ScAlSi (Cmcm) by r2SCAN, from the optical spectrum → conduction-electron plasma energy 4.18 eV
CaCu2Al2 (I4/mmm) by DFT (r2SCAN) → shear modulus of elasticity 37.4 GPa, elastic modulus 96.9 GPa
ZnBe2I4Br2 (Ibam) by r2SCAN+rVV10 → average effective mass of the heavier carrier 1.66 m_0, electron–hole mass asymmetry (larger mean mass divided by smaller) 1.19
Rh2Te3 (R-3c) by DFT (r2SCAN) → cell volume per atom 23.2 Å³ per atom
Ca2MgTl3 (P-3m1) by DFT (r2SCAN) → net magnetic moment μ 0.00 μ_B/atom
Pa5Bi3Sb (P63/mcm) by r2SCAN+rVV10 (remark: the magnetic order is undecided) → net magnetic moment μ 0.00 μ_B/atom
PbSnCl4 (P21/m) by r2SCAN+rVV10 → heat of formation -1.34 eV/atom
TlAsO3 (P-31m) by hybrid DFT (HSE06) → theoretical smallest direct gap 4.52 eV, ρ 5.12 g cm⁻³, signed distance to the hull of all other phases (positive above) -38 meV per atom
AgInTe2 (Pmc21) by hybrid DFT (HSE06) → cell volume per atom 34.3 Å³ per atom [experiment: AgInTe2 (I-42d): volume 33.02 Å³/atom (diffraction)]
ZnBe2Br6 (Pmm2) by r2SCAN+rVV10 → theoretical smallest direct gap 4.06 eV
LaB6 (Pm-3m) by phonons alone in r2SCAN, at 300 K → r2SCAN electron mean free path at room temperature 24.2 nm
LiSbSe2 (R-3m) by DFT (r2SCAN) → heat of formation -0.70 eV/atom